At the PBE level, NbCo2Ti [P4/mmm] (remark: without LO-TO splitting) shows an ω_max(Γ) of 281 cm⁻¹.

At the GFN1-xTB (tight binding) level, wurtzite silicon carbide (biaxial ε∥ = +1.2%, (10-10) plane) (remark: without LO-TO splitting) shows an ω_max(Γ) of 685 cm⁻¹. Experimentally, unstrained SiC (3-layer polytype, F-43m) has a highest zone-centre phonon of 795 cm⁻¹ (Raman).

At the optB88-vdW level, PbSn4S5 [I4/mmm] (remark: without LO-TO splitting) shows an ω_max(Γ) of 213 cm⁻¹.

According to MACE-MPA-0 (machine-learned potential), hcp scandium [P63/mmc] (remark: without LO-TO splitting) has an ω_max(Γ) of 224 cm⁻¹. When it is measured, the highest zone-centre phonon is 230.5 cm⁻¹ (inelastic neutron scattering).

At the PBE level, L12 Ag3Au [Pm-3m] (remark: without LO-TO splitting) shows an ω_max(Γ) of 154 cm⁻¹.

At the MACE-MPA-0 (machine-learned potential) level, ScAlO3 [R3c] (remark: without LO-TO splitting) shows an ω_max(Γ) of 694 cm⁻¹.

According to PBE, Al4P3N [Amm2] (remark: without LO-TO splitting) has an ω_max(Γ) of 540 cm⁻¹.

At the PBEsol level, MoSi2-type Hf2Cu [I4/mmm] (biaxial ε∥ = -1.6%, (001) plane) (remark: without LO-TO splitting) shows an ω_max(Γ) of 162 cm⁻¹.

At the PET-OMat-S (machine-learned potential) level, Mg2WB6 [P6/mmm] (remark: without LO-TO splitting) shows an ω_max(Γ) of 849 cm⁻¹.

At the GFN1-xTB (tight binding) level, wurtzite indium(III) nitride (biaxial ε∥ = -0.5%, (11-20) plane) (remark: without LO-TO splitting) shows an ω_max(Γ) of 434 cm⁻¹. In experiments on InN (F-43m), the highest zone-centre phonon is 457 cm⁻¹ (film, Raman scattering).

According to PET-MAD-S 1.6 (machine-learned potential), GeSc2S2Te2 [I-4m2] (remark: without LO-TO splitting) has an ω_max(Γ) of 254 cm⁻¹.

At the EAM (force field) level, Ta2Ag [P-3m1] (remark: doubtful: it relaxed to a cell whose proportions differ from the given one's by over 8%; without LO-TO splitting) shows an ω_max(Γ) of 162 cm⁻¹.

According to CHGNet 0.3.0 (machine-learned potential), Sr2MnVO6 [Fm-3m] (remark: without LO-TO splitting) has an ω_max(Γ) of 621 cm⁻¹.

At the PET-OMat-S (machine-learned potential) level, LaPt2GeSi [Pmm2] (remark: without LO-TO splitting) shows an ω_max(Γ) of 323 cm⁻¹.

At the PBEsol level, NaCl-type indium(III) arsenide (remark: without LO-TO splitting) shows an ω_max(Γ) of 124 cm⁻¹. As measured, InAs (zinc blende, F-43m) has a highest zone-centre phonon of 218.7 cm⁻¹ (300 K, micro-Raman backscattering).

At the LDA level, HgZnS2 [P3m1] (remark: without LO-TO splitting) shows an ω_max(Γ) of 346 cm⁻¹.

According to PET-OMat-S (machine-learned potential), CaRh2 [Fd-3m] (P = 7.5 GPa) (remark: without LO-TO splitting) has an ω_max(Γ) of 286 cm⁻¹.

According to PBEsol, ThOSe (thorium oxyselenide) [P4/nmm] (remark: without LO-TO splitting) has an ω_max(Γ) of 441 cm⁻¹.

At the PET-MAD-S 1.6 (machine-learned potential) level, YScN2 [P4/mmm] (remark: without LO-TO splitting) shows an ω_max(Γ) of 514 cm⁻¹.

According to SevenNet-0 (machine-learned potential), Ba3HfO5 [I4/mcm] (remark: without LO-TO splitting) has an ω_max(Γ) of 742 cm⁻¹.

At the SevenNet-0 (machine-learned potential) level, Mg4Se3Te [Cm] (remark: without LO-TO splitting) shows an ω_max(Γ) of 267 cm⁻¹.

According to PBE, RuSi2 [Fm-3m] (in the CoSi2 lattice) (remark: without LO-TO splitting) has an ω_max(Γ) of 380 cm⁻¹.

At the PBE level, antifluorite lithia (biaxial ε∥ = +2%, (111) plane) (remark: without LO-TO splitting) shows an ω_max(Γ) of 512 cm⁻¹. In experiments on unstrained Li2O (antifluorite, Fm-3m), the highest zone-centre phonon is 520 cm⁻¹ (powder, Raman spectroscopy).

At the PET-MAD-S 1.6 (machine-learned potential) level, SnWO5 [Pc] (remark: without LO-TO splitting) shows an ω_max(Γ) of 941 cm⁻¹.

According to GFN1-xTB (tight binding), cubic gallium(III) arsenide (remark: without LO-TO splitting) has an ω_max(Γ) of 213 cm⁻¹. Measurements on it find a highest zone-centre phonon of 269 cm⁻¹ (far-infrared ellipsometry).

At the r²SCAN+D3(BJ) level, H4MgZnO4 [C2/m] (remark: without LO-TO splitting) shows an ω_max(Γ) of 3825 cm⁻¹.

At the MACE-MPA-0 (machine-learned potential) level, Mg2CdHg2Te5 [I-4m2] (remark: without LO-TO splitting) shows an ω_max(Γ) of 244 cm⁻¹.

At the MACE-MPA-0 (machine-learned potential) level, rock salt cesium bromide (biaxial ε∥ = -4.5%, (001) plane) (remark: without LO-TO splitting) shows an ω_max(Γ) of 100 cm⁻¹. Experimentally, unstrained CsBr (Pm-3m) has a highest zone-centre phonon of 76.39 cm⁻¹ (measured phonon dispersion).

According to PET-OMat-S (machine-learned potential), a sheet of Sb2SeTe2 (+1% biaxial strain in its plane) (remark: without LO-TO splitting) has an ω_max(Γ) of 169 cm⁻¹.

According to PBE+D3, rock salt indium monotelluride (remark: without LO-TO splitting) has an ω_max(Γ) of 78 cm⁻¹.

According to PET-OMat-S (machine-learned potential), BaPb2S3 [P-3m1] (remark: without LO-TO splitting) has an ω_max(Γ) of 230 cm⁻¹.

At the SevenNet-l3i5+D3(BJ) (machine-learned potential) level, TiO2-II [Pbcn] (remark: without LO-TO splitting) shows an ω_max(Γ) of 790 cm⁻¹. When TiO2 (rutile, P42/mnm) is measured, the highest zone-centre phonon is 826 cm⁻¹ (Raman-active B2g mode).